1. Fe5Si3 in R-3m, rhombohedral: DFT-r2SCAN volume 10.4 Å³ per atom [experiment: Fe5Si3 (P63/mcm): volume = 11.58 Å³/atom (diffraction)]